Computed values

## CdI2-type SiS$_2$, ε_[11$\bar{2}$0] = +1%, uniaxial
optB88-vdW results
V/N: 19 Å³/atom
experiment: unstrained SiS2 (I-42d): volume = 21.34 Å³/atom (diffraction)

## monoclinic PbSnSeTe in P2/m
optB88-vdW results
V/N: 31 Å³/atom

## PbV2O6 in C2/m
r2SCAN results
V/N: 15 Å³/atom

## monoclinic ordered Sn$_{0.5}$Ge$_{0.5}$Se$_{0.5}$Te$_{0.5}$ in P2$_1$/m
r2SCAN+rVV10 results
V/N: 28 Å³/atom

## tetragonal ordered Ba$_{0.5}$Sr$_{0.5}$Au$_2$O$_2$ in I$\bar{4}$m2
LDA results
V/N: 17 Å³/atom

## orthorhombic MoZn$_5$ in Cmmm
PBEsol results
V/N: 14 Å³/atom

## tetragonal FeCu$_4$S$_4$ in I$\bar{4}$2m, ε_[001] = +1%, uniaxial
HSE06 results
V/N: 17 Å³/atom

## ZnPt5 in C2/m
r2SCAN results
V/N: 15 Å³/atom

## trigonal ordered AlTlS$_{0.5}$Se$_{1.5}$ in P3m1
r2SCAN results
V/N: 23 Å³/atom

## trigonal BaAl$_2$H$_2$ in P$\bar{3}$m1
PET-OMAD-S (machine-learned potential) results
V/N: 18 Å³/atom

## Ti2AlN in P63/mmc, -2% uniaxial strain along [1-100]
LDA results
V/N: 12 Å³/atom

## trigonal NaLiMgSe$_2$ in P3m1
PBEsol+D3(BJ) results
V/N: 21 Å³/atom